Computed values

Calculations on layered monoclinic germanium(IV) sulfide with HSE06+D3 yield a computed band gap of 3.5 eV. Experiment gives GeS2 (amorphous) an optical gap of 3.07 eV. Calculations on ZnAlPSe (Pmn21) with r2SCAN+rVV10 yield an E_f of -0.8 eV/atom. Calculations on AgRuO4 (I41/a) (u: 1.3, j: 0.2, bands: r2scan, kelvin: 600) with r2SCAN+DMFT on the frontier bands at 600 K with U = 1.3 eV and J = 0.2 eV, paramagnetic yield a paramagnetic gap from DMFT on the frontier bands of 0.0 eV, a mass enhancement factor from dynamical mean-field theory applied to the frontier bands of 1.5, a frontier-band DFT+DMFT Sommerfeld constant per formula unit of 9.3 mJ/(mol K²) and a screened local moment along a single axis in paramagnetic frontier-band DMFT of 0.5 Bohr magnetons. Calculations on 4H-ZnS (P63mc) with r2SCAN yield a phononic thermal conductivity κ_ph parallel to the crystallographic a axis at 300 K from the BTE at the r2SCAN level of 31.35 W/(m·K), a BTE-calculated b-direction phonon thermal conductivity κ_ph at 300 K in r2SCAN of 31.35 W/(m·K), a r2SCAN BTE lattice thermal conductivity along c at 300 K of 30.18 W/(m·K), a thermal-conductivity-weighted median phonon mean free path at 300 K from r2SCAN BTE calculations of 330.0 nm, an average LTC at 300 K excluding isotope scattering, from r2SCAN Boltzmann transport calculations of 33.60 W/(m·K) and a four-phonon contribution to the total scattering rate of heat-carrying phonons at 300 K (BTE, r2SCAN) of 17.7 %. Experiment gives ZnS (cubic, F-43m) a thermal conductivity of 0.27 W/(cm K) (300 K). Experiment gives ZnS (wurtzite, P63mc) a thermal conductivity of 27 W/(m K) (in the basal plane). Calculations on Hg2BeTe3 (Imm2) with r2SCAN, of the electrons alone, at long wavelengths yield an optical birefringence of 0.022 and a refractive index n of 3.312. With r2SCAN, we obtain for the (101) surface of Sc2SnSb (Cmcm) a surface energy per unit area of 0.7 J/m^2. With r2SCAN+U, we obtain for grattarolaite (Fe3O3(PO4)) a modulus of rigidity of 54 GPa and a tensile modulus of 145 GPa. With r2SCAN, we obtain for Pt4Si (P4/nmm) a hyperbolic bandwidth of 0.00 eV, a chroma of 5, a CIELAB L* of 80, a color coordinate a* of 2, a b* (yellowness/blueness) of 5 and a lowest principal plasma energy of 4.38 eV. With r2SCAN, we obtain for the orthorhombic cadmium orthostannate(110) surface a surface energy per unit area of 1.3 J/m^2. With r2SCAN+rVV10, we obtain for the Ba2CuO3(110) surface (Immm) a surface energy per unit area of 0.7 J/m^2. With r2SCAN, with independent particles, we obtain for NiAs-type scandium monotelluride (gap: HSE06) an absorber thickness for OD = 3 at λ = 193 nm of 47 nm, an optical constant n of the film at a wavelength of 193 nm of 1.99 and a k (film, λ = 193 nm) of 2.26. With HSE06, we obtain for Ti2GeO5 (Pmmn) a cell volume per atom of 12 Å³/atom. Calculations on Li4Zn(AsO4)2 (P21/c) with r2SCAN+U yield an E_f of -2.0 eV/atom. With a fit to the RPA's screening (on r2SCAN's bands), we obtain for ordered Mg0.5Hg0.5Se (I-42d) a screening parameter of 1.15 Å⁻¹. With r2SCAN, we obtain for MgRu4Si3 (Im-3m) a theoretical density of 8.42 g/cm^3, a decomposition energy (negative if stable) of 22 meV/atom, an E_coh of 5.67 eV/atom and a density of states at the Fermi level of 0.41 per eV per atom. With r2SCAN, we obtain for NbCo2B (P21/c) an average interband ε_2 from 800 to 2500 nm of 40.5, a mean absorption cross section per unit volume of a small sphere in water at wavelengths from 700 to 1350 nm of 3.06 μm² per μm³ and a mean absorption cross section per unit volume of a small sphere in water at wavelengths from 400 to 700 nm of 8.9 μm² per μm³. Calculations on BaS3 (P-421m) with r2SCAN+rVV10 yield a computed band gap of 1.8 eV. Measurements on BaS3 (P-421m) find an optical gap of 2.6 eV (give or take 0.1, at room temperature, from a Tauc plot of transmittance, on a polycrystalline film). Calculations on CaIn2P2 (P63/mmc) with Boltzmann equation in r2SCAN yield a wave-like tunneling fraction of the lattice thermal conductivity at 300 K from the Boltzmann transport equation with r2SCAN of 1.84 %, a ratio of maximum to minimum directional lattice thermal conductivity at 300 K from the Boltzmann transport equation with the r2SCAN functional of 1.16, a minimum over directions of the lattice thermal conductivity κ_l at 300 K from r2SCAN Boltzmann transport of 5.43 W/(m·K), a mean ratio of phonon line width to phonon frequency at 300 K (DFT-BTE, r2SCAN) of 1.52 % and a lattice thermal conductivity (κ_xx + κ_yy + κ_zz)/3 at 300 K (r2SCAN, BTE) of 6.02 W/(m·K). Calculations on olivine-type CaMgGeO4 with r2SCAN's bands fitted to HSE06's (with spin-orbit coupling) yield an E_CBM − E_VBM of the bands used (HSE06+SOC) of 5.59 eV. With G0W0 from r2SCAN, we obtain for α-NaAlO2 (R-3m) a computed smallest direct gap from G0W0 with spin-orbit coupling of 8.52 eV and a computed energy of the minimum direct gap above E_g in G₀W₀ with SO coupling of 0.00 eV. With HSE06, we obtain for YRhO3 (Pnma) a computed min. direct gap of 2.63 eV. With r2SCAN, we obtain for Sc2Ni2Zn (Immm) a bulk modulus B_0 of 116 GPa. With r2SCAN, we obtain for BaTaO3 (Pm-3m) a theoretical density of 8.88 g/cm^3, a decomposition energy (negative if stable) of 40 meV/atom, an E_coh of 6.85 eV/atom and a density of states at the Fermi level of 0.23 per eV per atom. Calculations on Ag2HgGeSeS3 (Cm) with r2SCAN, without spin-orbit coupling, averaged at 300 K, over all directions yield a ⟨m_h*⟩ of 0.97 mₑ. Calculations on Ca2Hf3O8 (C2/m) with r2SCAN yield a static relative permittivity of 15. With r2SCAN, we obtain for the Tl2In(001) surface (Cmmm) (another cut) (remark: perhaps lowered by a distortion) a surface energy per unit area of 0.4 J/m^2. Calculations on CoGa3 (P42/mnm) with r2SCAN yield a bulk modulus B_0 of 114 GPa. With Boltzmann equation in r2SCAN+rVV10, we obtain for chalcopyrite copper aluminum sulfide (I-42d) a wave-like tunneling fraction of the lattice thermal conductivity at 300 K from the Boltzmann transport equation with r2SCAN of 1.63 %, a ratio of maximum to minimum directional lattice thermal conductivity at 300 K from the Boltzmann transport equation with the r2SCAN functional of 1.06, a minimum over directions of the lattice thermal conductivity κ_l at 300 K from r2SCAN Boltzmann transport of 7.25 W/(m·K), a mean ratio of phonon line width to phonon frequency at 300 K (DFT-BTE, r2SCAN) of 2.20 % and a r²SCAN+rVV10 κ_l,avg at T = 300 K of 7.56 W/(m·K). With r2SCAN, we obtain for yttrium dodecaboride (Fm-3m) a theoretical density of 3.46 g/cm^3, a decomposition energy (negative if stable) of -11 meV/atom, an E_coh of 6.30 eV/atom and a density of states at the Fermi level of 0.07 per eV per atom. As measured, it has a density of 3.44 g/cm³ (cubic, theoretical (X-ray) density). With r2SCAN, we obtain for the Lu2GeO5(001) surface (C2/c) a surface energy per unit area of 1.2 J/m^2. Calculations on WC-type molybdenum monocarbide with r2SCAN+rVV10 yield a cell volume per atom of 10 Å³/atom. Calculations on Sc2MoO6 (P321) with r2SCAN yield an E_f of -3.1 eV/atom.